Crystal	Symmetry	Method	Bulk modulus B [GPa]	measured
mercuric telluride	F-43m, no. 216	vdW-DF3-opt2	38	bulk modulus 42.3 GPa